* NdPdGa6 (P4/mmm): HSEsol calculated E_g 0.00 eV
* MgGeSb2 (I-42d): TM V/N 30.7 Å^3/atom
* ordered AlTe0.25Se0.25S0.5 (R3m): r2SCAN+D3(BJ) lowest optical phonon frequency at Γ (imaginary shown as negative) 21.57 cm^-1
* CaPdSi (P4/nmm): HSE06 calculated E_g 0.00 eV
* Ba2Mg3Ge (R-3m): r²SCAN (remark: without LO-TO splitting) highest phonon wavenumber at q = 0 (without LO–TO splitting) 267 cm^-1
* TaOs2In (Fm-3m): HSE06 formation energy per atom -0.24 eV per atom
* K2CdGeCl6 (R3): PBEsol lowest optical phonon frequency at Γ (imaginary shown as negative) 27.82 cm^-1, average high-frequency dielectric constant 3.936, orientationally averaged refractive index in the long-wavelength limit 1.984
* Hf2GaO (R3m), on the lattice of Ti2GaO: r²SCAN lowest optical phonon frequency at Γ (imaginary shown as negative) 111.4 cm^-1
* BaZr2As2 (I4/mmm): HSE06 bulk modulus B 51 GPa
* LaAlCN2O2 (P3m1): vdW-DF3-opt1 (remark: without LO-TO splitting) highest phonon wavenumber at q = 0 (without LO–TO splitting) 2078 cm^-1
* InGaV2O8 (C2/m): PBEsol ε_s 10.1
* C15 TaCo2: revTPSS V/N 12.3 Å^3/atom; vs measured: volume = 12.59 Å³/atom (diffraction)
* Cs2CdSnCl6 (Fm-3m): BEEF-vdW V/N 33.9 Å^3/atom
* ordered AlP0.875As0.125 (P3m1): PET-OMat-S (machine-learned potential) formation energy per atom -0.60 eV per atom
* ordered Ti0.5Zr0.5S0.5Se1.5 (P3m1), with the lattice vectors of TiMoSSe3: rVV10 calculated E_g 0.00 eV
* Ta3Mo5 (Fmmm): EAM (force field) bulk modulus B 243 GPa
* α-TiPd, +3.38% shear, axes [001] and [100]: PBEsol lowest optical phonon frequency at Γ (imaginary shown as negative) 78.53 cm^-1
* HfZrSi (P63/mmc): PBEsol product of resistivity and electron mean free path in the ab plane 45.01 10⁻¹⁶ Ω m², ρλ product along [001] 15.49 10⁻¹⁶ Ω m², VRH Poisson's ratio 0.275, longitudinal wave velocity of the polycrystalline aggregate 5.088 km/s, speed of sound (shear waves, polycrystal) 2.836 km/s, Debye temperature from elastic constants 358.1 K
* RbLuIn2I6 (R3): MACE-MPA-0 (machine-learned potential) (remark: without LO-TO splitting) highest phonon wavenumber at q = 0 (without LO–TO splitting) 109 cm^-1
* NbSe2Cl2 (C2/m): rVV10 V/N 23.9 Å^3/atom; vs measured: NbSe2Cl2 (P-1): volume = 23.68 Å³/atom (diffraction)
* CoIn2 (I4/mcm): PBEsol calculated E_g 0.00 eV
* Sn2TiS2Se4 (P-3m1): r2SCAN+D3(BJ) lowest optical phonon frequency at Γ (imaginary shown as negative) -57.76 cm^-1
* zinc-blende Sn0.5Ge0.5: PET-OMat-S (machine-learned potential) V/N 30.0 Å^3/atom
* CsKTeBr4I2 (I-4m2): PET-OMAD-S+D3(BJ) (machine-learned potential) (remark: doubtful: the cell and its end members may not have kept one structure) mixing energy relative to Cs2TeBr4I2 and K2TeBr4I2 in the I4/mmm structure 2.341 meV per atom
* Heusler MnCo2Si, -1% biaxial strain parallel to (001): HSE06 (remark: without LO-TO splitting) highest phonon wavenumber at q = 0 (without LO–TO splitting) 324 cm^-1
* KNa2VO4 (I-42m): vdW-DF3-opt2 elastic constant C33 43.95 GPa, elastic constant C44 20.96 GPa, VRH Poisson's ratio 0.320, longitudinal wave velocity of the polycrystalline aggregate 5.038 km/s, speed of sound (shear waves, polycrystal) 2.594 km/s, Debye temperature from elastic constants 350.3 K
* B2 RhAl (Pm-3m): HISS density of states within about 0.4 eV of the Fermi energy 0.181 states/eV per atom
* ordered Ba2AuAs0.5P0.5 (P2/m): PBEsol+D3 (remark: doubtful: it includes the strain energy of another functional's geometry) formation energy per atom -0.76 eV per atom
* Co10TiAl (Imm2): PBEsol bulk modulus B 219 GPa
* SrPbTi2SnO8 (Cm): PBEsol (remark: without LO-TO splitting) highest phonon wavenumber at q = 0 (without LO–TO splitting) 653 cm^-1
* CdZn5S4Se2 (P3m1), +6.75% shear, axes [0001] and [11-20]: DD-PBE0 calculated E_g 2.57 eV
* ordered Sn3Te0.5Se1.5 (Amm2): HSE06 (remark: doubtful: it includes the strain energy of another functional's geometry) formation energy per atom -0.07 eV per atom